DFT results

When Au₅Zn₂ (C2/c) is calculated with r²SCAN, the bulk modulus is 128 GPa.
We ran r²SCAN on MgO (Fm-3m) and found that its bulk modulus is 167 GPa. When it is measured, the bulk modulus is 160 GPa (NaCl-type cubic, powder, 300 K, synchrotron XRD in diamond-anvil cell).
We ran r²SCAN on Ti2MnGa (P4/mmm) and found that its bulk modulus is 103 GPa.
We ran r2SCAN+rVV10 on LiRaAs (P63/mmc) and found that its bulk modulus is 37 GPa.
We ran r²SCAN on GeNb₃(PO₄)₆ (R3) and found that its bulk modulus is 64 GPa.
We ran r²SCAN on Zr₂Pd₉Ga (P4/mmm) and found that its bulk modulus is 181 GPa.
We ran r²SCAN on HfRu₄Al₃ (Pmmm) and found that its bulk modulus is 215 GPa.
We ran r²SCAN on Y₃Pt₂ZnIn₃ (P6̄2m) and found that its bulk modulus is 96 GPa.
We ran r²SCAN on Sc2Ir3Sn2 (R3m) and found that its bulk modulus is 164 GPa.
We ran r2SCAN+rVV10 on YInGeS4 (P21) and found that its bulk modulus is 28 GPa.
When SrAgMnTe₃ (P2₁/m) is calculated with r2SCAN+rVV10, the bulk modulus is 37 GPa.
We ran r²SCAN on V₂CAs MAX phase and found that its bulk modulus is 216 GPa.
When LaAgSe₂ (P4̄2₁m) is calculated with r2SCAN+rVV10, the bulk modulus is 55 GPa.
When HfNbMo2 (P4/mmm) is calculated with r²SCAN, the bulk modulus is 190 GPa.
When D019 Mg₃Cd is calculated with r²SCAN, the bulk modulus is 46 GPa.
When Ag3In(AsO4)2 (C2/m) is calculated with r²SCAN, the bulk modulus is 98 GPa.
When Sc₂Mg₃Cu₄ (P3̄m1) is calculated with r²SCAN, the bulk modulus is 77 GPa.
We ran r²SCAN on YCoGe (P4/nmm) and found that its bulk modulus is 89 GPa.
We ran r²SCAN on Cu₃Al₁₄S₂₄ (Cm) and found that its bulk modulus is 90 GPa.
When Sr₂RhZn (R3m) is calculated with r2SCAN+rVV10, the bulk modulus is 28 GPa.
We ran r²SCAN on Mg₄Pt₂InSi (P6̄m2) and found that its bulk modulus is 98 GPa.
We ran r²SCAN on Al₃Sn(BO₃)₄ (R32) and found that its bulk modulus is 199 GPa.
We ran r²SCAN on Y₂Cu₄InGe₃ (P4̄m2) and found that its bulk modulus is 103 GPa.
We ran r²SCAN on EuPt₂Si₂ (P4/nmm) and found that its bulk modulus is 140 GPa.